Computed values

CsK₂LaCl₆ (space group Fm3̄m, no. 225); r2SCAN+rVV10; crystal density 2.20 g/cm3; energy relative to competing phases 248 meV per atom; cohesive energy Ec 3.79 eV per atom
Ba₂GdNbO₆ (space group I4/m, no. 87); r²SCAN; crystal density 6.71 g/cm3; energy relative to competing phases -56 meV per atom; cohesive energy Ec 6.50 eV per atom
Au₂GaBS₄ (space group I222, no. 23); r²SCAN; V/N 20 Å³/atom
SrNi3O6 (space group C2/m), double counting: following, kelvin: 600; PBEsol+DMFT at 600 K; spectral weight on magnetic ions normalised to the total at the poorer edge of the DMFT energy gap, assigned 0 if there is no gap or a broad band sets it 1 %
CsLaNb2O7 (space group P4/mmm); r²SCAN; modulus of rigidity (G) 46 GPa; modulus of elasticity in tension 117 GPa
Tl₃Cu₈S₇ (space group Pmm2, no. 25); r²SCAN (remark: the magnetic order is undecided); net spin moment 0.0 μB per atom
SrSiN₂ (space group Fd3̄m, no. 227); r2SCAN+rVV10; V/N 14 Å³/atom; vs experimental value: SrSiN2 (P21/c): volume = 13.81 Å³/atom (diffraction)
LiCuMnSe₂ (space group Fdd2, no. 43); r²SCAN; calculated energy gap 1.9 eV
YPd₂Al₃ (space group P6/mmm, no. 191); GGA-PBE; crystal density 5.97 g/cm3; cohesive energy Ec 4.51 eV per atom; DOS(EF) 0.41 per eV per atom
Cd2SI2 (space group P3m1); r2SCAN+D3; calculated minimum vertical gap of the isolated monolayer minus its band gap 0.00 eV; IP of the freestanding monolayer 5.50 eV; vacuum level difference across the freestanding monolayer 2.32 eV; calculated bandgap difference ΔEg (isolated layer minus bulk crystal) -0.30 eV; areal magnetization of an isolated monolayer 0 μB per nm²
Mn₄SiTe₂ (space group P4/nmm, no. 129); r2SCAN+rVV10; ΔHf -0.4 eV per atom
Na₂CdS₂ (space group Pbcn, no. 60); r2SCAN+rVV10; V/N 23 Å³/atom